DFT results

With GW (G0W0 from r2SCAN), we obtain for orthorhombic SrSn$_{3}$Ti$_{4}$O$_{12}$ [Amm2] (P = 12 GPa) a computed electronic band gap of 2.36 eV.

Calculations on orthorhombic Cd$_{3}$HgTe$_{4}$ [Fmm2] (uniaxially strained by +1.5% along [110]) with DFT-HSE06 yield a computed electronic band gap of 1.03 eV. In experiments on Cd0.75Hg0.25Te (alloy, F-43m), the optical gap is 1.03 eV (film, electrodeposited, annealed at 300 C, optical absorption).

With DFT-HSE06, we obtain for kesterite Cu$_{2}$HgSnSe$_{4}$ a computed electronic band gap of 0.25 eV. As measured, Cu2HgSnSe4 (stannite, I-42m) has a band gap of 0.17 eV (300 K, direct).

With DFT-HSE06, we obtain for tetragonal NaAlS$_{2}$ [I-42d] (constrained to the AgAlS$_{2}$ lattice) a computed electronic band gap of 4.98 eV.

Calculations on monoclinic C$_{10}$H$_{9}$BrClNO$_{2}$ [P2$_{1}$] (P = 2 GPa) with r2SCAN+rVV10+SOC yield a computed electronic band gap of 3.97 eV.

With DFT-HSE06, we obtain for triclinic BiNbO$_{4}$ a computed electronic band gap of 3.82 eV. Measurements on BiNbO4 (P-1) find a band gap of 3.36 eV (powder, diffuse reflectance).

Calculations on orthorhombic YB [Cmcm] with DFT-PBEsol yield a computed electronic band gap of 0.00 eV.

With HSEsol, we obtain for HfSe [P63/mmc] (on the lattice of TiSe) a computed electronic band gap of 0.00 eV.

With DFT-HSE06, we obtain for cubic Rb$_{2}$ZnHgF$_{6}$ [Fm-3m] a computed electronic band gap of 3.71 eV.

With PBEsol+DMFT, we obtain for monoclinic Co$_{6}$Ag [C2/m] (constrained to the Co$_{6}$Cu lattice) a computed electronic band gap of 0.00 eV.

With CAM-B3LYP, we obtain for Na2ZnSiSe4 [I-4] (at 2 GPa) a computed electronic band gap of 5.95 eV.

With HSE06+D3, we obtain for monoclinic HfTiS$_{3}$Se [Pm] (+0.5% (100) biaxial strain) a computed electronic band gap of 0.83 eV.